Fe₇Co₂₄As [Pm3̄m, #221] by r2SCAN -> volume 11.1 Å³/atom
layered antiperovskite Li₇O₂Br₃ by an optimally tuned hybrid (PBE-based) -> tuned share of exact exchange at short range 32.8 %, spread of the Wannier function that it's tuned on 1.00 Å²
Ag2VO2(PO4) [C2/m] by HSE06 -> static permittivity 18.9
TaVO₅ [Pnma, #62], (100) facet by r2SCAN -> adsorption energy of H on an anion -0.08 eV
ScTa₂S₆ [C2/m, #12], (201̄) facet by r2SCAN+D4 -> work function 5.37 eV
NdFe₂Ge₂ [I4/mmm, #139], (103) facet by RPBE -> adsorption energy of COOH by RPBE -0.92 eV, adsorption energy of HCOO by RPBE -2.01 eV, adsorption energy of COOH less that of HCOO by RPBE 1.088 eV
Pt₂Te [P6₃/mmc, #194] by r2SCAN+rVV10 -> bulk modulus 171 GPa
NaCaYF₆ [P3, #143] by r2SCAN -> density 4.06 g/cm³, energy above competing phases -6 meV/atom, cohesive energy 5.48 eV/atom
Gd₄O₄(BO₃)Cl [P2₁/c, #14] by an estimate of Ce³⁺'s light (PBEsol ΔSCF and a learned potential's force constants) -> estimated Stokes shift of Ce³⁺ 0.20 eV, estimated width of each of Ce³⁺'s two emission bands at 300 K 190 meV
Ti₃Co₂ [P4/mmm, #123], (105) facet by r2SCAN -> surface energy 2.16 J/m2
Ni-diopside (CaNiSi₂O₆) by HSE06 -> energy of formation -2.75 eV/atom
SrTi2Nb2O6 [P4/mmm] by r2SCAN -> volume 12.2 Å³/atom
PbCu₃₂Hg₁₅O₆₄ [I4̄, #82] by r2SCAN+U -> volume 11.1 Å³/atom
Mn₃Al₄ [Immm, #71] by r2SCAN (remark: the magnetic order is undecided) -> largest atomic moment 3.39 μB, magnetisation 0.00 T, size of the spin polarisation at Fermi level 0.00 %
InTe2Se [P21/m], (101) surface by r2SCAN+rVV10 -> work function 5.03 eV
Ti₂Ni₂₁B₆ [Fm3̄m, #225], (111) facet, no spin by r2SCAN -> surface energy 2.48 J/m2
Ba₄Y₂Cu₆NiO₁₅ [Cmmm, #65] by r2SCAN -> net moment 0.00 μB/atom
CdIn₄Sb₄S [R3m, #160], (112̄0) facet by the study of adsorption in HSE06+D4 (starting from r2SCAN+rVV10's structures) -> adsorption energy of O by HSE06+D4 1.41 eV
scheelite-type SrZnF₄ by HSE06 -> net moment 0.00 μB/atom
Pt8Ga7Sn8Sb [F-43m] by r2SCAN -> density 10.62 g/cm³, energy above competing phases 19 meV/atom, cohesive energy 4.43 eV/atom, states at Fermi level 0.25 per eV per atom
Y2AgZn16 [R3m], (0001) surface by RPBE (remark: on the YZn3 side of (0001), C next to Y, H to Y and Zn) -> barrier to splitting gaseous CH4 in RPBE 1.502 eV, transition-state energy for splitting CH4 in RPBE 1.50 eV
LaAg₄Zn₂ [I4/mmm, #139] by r2SCAN -> volume 19.1 Å³/atom
Sr₂F₅ [C2/m, #12] by r2SCAN -> electronic permittivity by r2SCAN 2.26
Mg₅SeS₄ [I4/mmm, #139] by DD-RSH-CAM with spin-orbit coupling -> computed band gap 4.05 eV
Li3TlCl6 [R3] by r2SCAN -> shear modulus 12 GPa, Young's modulus 32 GPa
Bi₃AsS₃ [P2₁/m, #11], (103̄) facet by r2SCAN+rVV10 -> surface energy 0.38 J/m2
MoGe₆₃ [P4̄3m, #215] by r2SCAN -> energy of formation 0.04 eV/atom
cubic BAs [F-43m], (110) surface by r2SCAN+rVV10 -> surface energy 1.81 J/m2
CaGd₄O₇ [C2/m, #12] by r2SCAN -> largest atomic moment 6.85 μB, magnetisation 0.00 T, lead of parallel spins over the best other order -3 meV per magnetic atom
LiIr₃ [Imm2, #44] by r2SCAN -> energy of the cheapest swap of two unlike atoms 1.29 eV
cesium hexaiodohafnate (Cs₂HfI₆) [Fm3̄m, #225] by r2SCAN with spin-orbit coupling -> spin splitting at the valence edge in r2SCAN 0.000 meV, linear coefficient of the valence edge's spin splitting in r2SCAN 0.00 eV Å, share of Rashba's pattern in the valence edge's spins in r2SCAN 0.00 %, spin splitting at the conduction edge in r2SCAN 0.000 meV, linear coefficient of the conduction edge's spin splitting in r2SCAN 0.00 eV Å
Mg₂CdZnS₄ [I4̄2m, #121] by r2SCAN -> density-of-states mass of the electrons 0.24 mₑ, density-of-states mass of the holes 2.73 mₑ, electrons' least distance to the next band, among the states near their edge 1.07 eV, electron mass in the lightest direction 0.24 mₑ, electron mass in the heaviest direction 0.26 mₑ, distance from the electrons' edge to the other spin's 0.00 eV